CaFeCoSi2 [I-4m2] by DFT-r2SCAN => atomic volume 15 Å³/atom
NiNa4PoO6 [P-1] by r²SCAN+U => atomic volume 12 Å³/atom
LaAu3Ga4 [P4/mmm] by DFT-r2SCAN => atomic volume 20 Å³/atom
AgPdSc [Cmcm] by DFT-r2SCAN => atomic volume 18 Å³/atom
ZnK2RbH5 [I4/mcm] by DFT-r2SCAN => atomic volume 18 Å³/atom
W7V [R-3m] by DFT-r2SCAN => atomic volume 16 Å³/atom
IrFeV6 [Amm2] by DFT-r2SCAN => atomic volume 13 Å³/atom
diaboleite (Pb2CuO4H4Cl2) by r²SCAN+U+rVV10 => atomic volume 14 Å³/atom [measured: volume 14.63 Å³/atom (diffraction)]
GaPSe4 [P-42c] by r²SCAN+rVV10 => atomic volume 28 Å³/atom
Rb2TeO4 [Ama2] by DFT-r2SCAN => atomic volume 22 Å³/atom
VMg3H7 [P63/mmc] by DFT-r2SCAN => atomic volume 10 Å³/atom
CuY2Ge6 [Amm2] by DFT-r2SCAN => atomic volume 19 Å³/atom
AuCuMg2Sb2 [Pm] by DFT-r2SCAN => atomic volume 21 Å³/atom
BeSe [P42/mnm] by DFT-r2SCAN => atomic volume 18 Å³/atom
OsAgCsCl6 [C2] by r²SCAN+rVV10 => atomic volume 31 Å³/atom
Pt3YB [P21/m] by DFT-r2SCAN => atomic volume 16 Å³/atom
Y2Ni4Ga3 [Cmce] by DFT-r2SCAN => atomic volume 15 Å³/atom
Au6Pd5Rh [Immm] by DFT-r2SCAN => atomic volume 16 Å³/atom
zavaritskite (BiOF) [P4/nmm] by DFT-r2SCAN => atomic volume 15 Å³/atom [measured: volume 14.66 Å³/atom (diffraction)]
Al3Ta4Sc2C3 [C2/c] by DFT-r2SCAN => atomic volume 15 Å³/atom
GaTeI7 [Pc] by r²SCAN+rVV10 => atomic volume 45 Å³/atom
Mg5Ag2In4 [Pbam] by DFT-r2SCAN => atomic volume 21 Å³/atom
Sr2MgAu2 [P4/mbm] by DFT-r2SCAN => atomic volume 28 Å³/atom
PuCsSbO6 [Imma] by DFT-r2SCAN => atomic volume 17 Å³/atom